formula, symmetry, system, method, remark, result, observed
CHfNV, #119, on the lattice of TiHfCN, r²SCAN, -, average nearest-neighbor distance ⟨d_NN⟩ 2.157 Å; average distance from the V site to its 6 nearest neighbors 2.230 Å, -
AgAl3Ni, #156, -, GGA-PBE, without LO-TO splitting, highest-frequency Γ mode without LO–TO splitting 357 cm^-1, -
α-quartz SiO2, P3221, -1.2% biaxial strain in the (0001) plane, PET-OMAD-S+D3(BJ) (machine-learned potential), -, atomic volume 12.1 Å³/atom, unstrained SiO2 (P3121): volume 12.58 Å³/atom (diffraction)
NaNbO3, #160, -, GGA-PBEsol, -, E_form -2.55 eV per atom, NaNbO3 (Pbcm): formation enthalpy -1315.9 kJ/mol (298 K)
Ag3Cu3In2, #25, +2% uniaxial strain along [100], GGA-PBEsol, -, lattice parameter along the a axis 2.971 Å; cell parameter along the b axis 8.605 Å; length of lattice vector c 5.168 Å; theoretical density 9.351 g/cm^3; average nearest-neighbor distance ⟨d_NN⟩ 2.678 Å; minimum first-shell distance around Ag 2.615 Å, -
AlInN2, #8, -, DFT-LDA, -, calculated direct band gap 1.375 eV, "Al0.5In0.5N (alloy, wurtzite, P63mc): optical gap 2.56 eV (film, sputtered on sapphire, degenerate n-type 10^20-10^21 cm-3, Burstein-Moss shifted)"
cubic SeZn, -, +1.2% biaxial strain in the (001) plane, GGA-PBEsol, -, orientationally averaged effective hole mass (harmonic average) 0.221 m_e; total energy per atom referenced to zero strain 1.427 meV atom⁻¹; ⟨σ_∥⟩ (tension positive) 0.910 GPa, unstrained SeZn (F-43m): hole mass 0.6 m_e (density-of-states)
Cu3Ni3Sn2, #38, +1.2% biaxial strain in the (100) plane, MACE-MPA-0 (machine-learned potential), -, total energy per atom referenced to zero strain 2.369 meV atom⁻¹; ⟨σ_∥⟩ (tension positive) 2.241 GPa, -
GeTi, #216, on the lattice of SnGe, PW91, -, calculated direct band gap 0.396 eV, -
Cl2MgN2Ni, #38, -, rev-vdW-DF2, -, E_form -0.11 eV per atom, -
MoS2Se2Ti, #156, +0.5% uniaxial strain along [11-20], PBE+D3(BJ), -, average lateral strain -0.109 %, -
GeO7SiY2, #8, -, r²SCAN, doubtful, orientationally averaged effective hole mass (harmonic average) 2.818 m_e, -